Calculated properties

compound, symmetry, case, functional, result, expt.
NiRu3Si8, Pm-3m, on the lattice of Co3NiSi8, BLYP, DOS near EF (about ±0.4 eV) 0.391 states/eV per atom, -
CsPbI2Br perovskite, P4/mmm, -, SCAN, average volume per atom 47.2 Å³ per atom, "CsPbI2Br (P21/m): volume = 48.16 Å³/atom (295 K, diffraction)"